Simulation summary

NaTaS3 (Cmcm)
functional: r2SCAN
volume per atom: 19.5 Å3/atom

Tl2CuMnCl6 (Cmmm)
functional: r2SCAN+U+rVV10
volume per atom: 23.2 Å3/atom

potassium heptafluoroprotactinate(V) (C2/c)
functional: r2SCAN
volume per atom: 15.3 Å3/atom
lab value: volume 15.44 Å³/atom (diffraction)

KCl3 (Pm-3n)
functional: r2SCAN
volume per atom: 23.0 Å3/atom

CsSnF3 (R3m)
functional: r2SCAN+rVV10
volume per atom: 21.9 Å3/atom
lab value: CsSnF3 (P21/c): volume 22.72 Å³/atom (296 K, diffraction)

brizziite (sodium antimonate)
functional: PBEsol
volume per atom: 13.2 Å3/atom
lab value: volume 12.92 Å³/atom (diffraction)

Ti3B2C2 (R-3m)
functional: r2SCAN+rVV10
volume per atom: 9.4 Å3/atom

Ge3N4 (Cmmm)
functional: r2SCAN
volume per atom: 10.3 Å3/atom

chromium tantalate (I41md)
functional: PBE+U
volume per atom: 11.2 Å3/atom

KLi6AsSe2 (P4/nmm)
functional: r2SCAN
volume per atom: 18.4 Å3/atom

NaMo4S8 (R3m)
functional: r2SCAN
volume per atom: 20.6 Å3/atom

PtSbI (F-43m)
functional: r2SCAN+rVV10
volume per atom: 30.9 Å3/atom